triclinic F₂GaHO (P1); r²SCAN+rVV10; volume 9.3 Å³/atom
tetragonal Nb₆TaTi₃ (P4mm); GGA-PBE; volume 17.8 Å³/atom
CuTaS3 (Pnma); r²SCAN+D4; volume 20.5 Å³/atom; vs observed: volume = 19.80 Å³/atom (diffraction)
monoclinic Br₄Cl₂Hg₁₁ (C2/m); r²SCAN+D3; volume 27.7 Å³/atom
monoclinic Fe₂IrO₈Tc (P2); r²SCAN; volume 10.3 Å³/atom
monoclinic P₂S₈ (C2/c); r²SCAN+D4; volume 24.2 Å³/atom
NaB2F7 (C2); GGA-PBE; volume 17.6 Å³/atom
Cs3Co2Fe3O10 (I-42d); r²SCAN+U; volume 19.7 Å³/atom